## monoclinic YTa₃N₆ (No. 11)
r²SCAN results
average volume per atom: 11 Å³ per atom

## Sc₂S₁.₉Se₁.₁ (No. 70), configurationally random alloy
r²SCAN results
average volume per atom: 22 Å³ per atom

## tetragonal BaCaRh₂Ge₂ (No. 99)
r2SCAN+rVV10 results
average volume per atom: 24 Å³ per atom

## YPd2Ge2 (I4/mmm)
r²SCAN results
average volume per atom: 18 Å³ per atom

## Gd₀.₇₅Bi₀.₂₅VO₄ (No. 141), configurationally random alloy
r²SCAN results
average volume per atom: 14 Å³ per atom

## CdGe0.5Si0.5P2 (I-42d), random alloy
r²SCAN results
average volume per atom: 22 Å³ per atom

## orthorhombic U₂O₂Cl₅ (No. 65)
r2SCAN+U results
average volume per atom: 27 Å³ per atom

## FeNb2Se6 (C2/m)
r2SCAN+rVV10 results
average volume per atom: 22 Å³ per atom

## Y₀.₇₅Gd₀.₂₅TiO₃ (No. 62), configurationally random alloy
r2SCAN+U results
average volume per atom: 12 Å³ per atom

## orthorhombic BaSr₃Ni (No. 31)
r2SCAN+rVV10 results
average volume per atom: 45 Å³ per atom

## monoclinic KSn₂Br₆ (No. 12)
r2SCAN+rVV10 results
average volume per atom: 36 Å³ per atom

## chalcopyrite MgSiP2 (I-42d)
r²SCAN results
average volume per atom: 21 Å³ per atom
observed: volume 20.65 Å³/atom (diffraction)

## rhombohedral MgPdF₆ (No. 148)
r²SCAN results
average volume per atom: 12 Å³ per atom
observed: volume 12.06 Å³/atom (diffraction)

## Ba₀.₂Sr₁.₈CuO₃ (No. 71), configurationally random alloy
r²SCAN results
average volume per atom: 15 Å³ per atom

## monoclinic ZrTiTe₄ (No. 10)
r2SCAN+rVV10 results
average volume per atom: 29 Å³ per atom

## Pt3AlO8 (R-3m)
r2SCAN+rVV10 results
average volume per atom: 11 Å³ per atom

## rhombohedral CdGa₂I₆ (No. 146)
r2SCAN+rVV10 results
average volume per atom: 38 Å³ per atom

## Ag1.25Cu0.75CdSiS4 (Pmn21), random alloy
r²SCAN results
average volume per atom: 21 Å³ per atom

## CuIn0.875B0.125S2 (I-42d), random alloy
r²SCAN results
average volume per atom: 20 Å³ per atom

## orthorhombic Cs₂NaAlP₂ (No. 72)
r2SCAN+rVV10 results
average volume per atom: 28 Å³ per atom

## orthorhombic LaScC (No. 59)
r2SCAN+rVV10 results
average volume per atom: 23 Å³ per atom

## monoclinic AlNbO₄ (No. 12)
r²SCAN results
average volume per atom: 12 Å³ per atom

## GaN₀.₉₆₄As₀.₀₃₆ (No. 186), configurationally random alloy
r²SCAN results
average volume per atom: 12 Å³ per atom

## TiAl0.25Ga0.75 (P4/mmm), random alloy
r²SCAN results
average volume per atom: 16 Å³ per atom

## Sr0.75Ca0.25WO4 (I41/a), random alloy
r²SCAN results
average volume per atom: 14 Å³ per atom

## CdSn₀.₃₅Ge₀.₆₅As₂ (No. 122), configurationally random alloy
r2SCAN+rVV10 results
average volume per atom: 26 Å³ per atom

## Fe0.5Co0.5Si (P213), random alloy
r²SCAN results
average volume per atom: 11 Å³ per atom

## Gd₃Bi₀.₅Sb₀.₅O₃ (No. 12), configurationally random alloy
r²SCAN results
average volume per atom: 19 Å³ per atom

## monoclinic NaUBr₄ (No. 12)
r2SCAN+rVV10 results
average volume per atom: 33 Å³ per atom

## Mg₀.₆₂₂Zn₀.₃₇₈Te (No. 216), configurationally random alloy
r2SCAN+rVV10 results
average volume per atom: 31 Å³ per atom

## MnIr₀.₂₅Pd₀.₇₅ (No. 123), configurationally random alloy
r²SCAN results
average volume per atom: 14 Å³ per atom

## Mn3P (I-4)
r²SCAN results
average volume per atom: 13 Å³ per atom
observed: volume 12.13 Å³/atom (diffraction)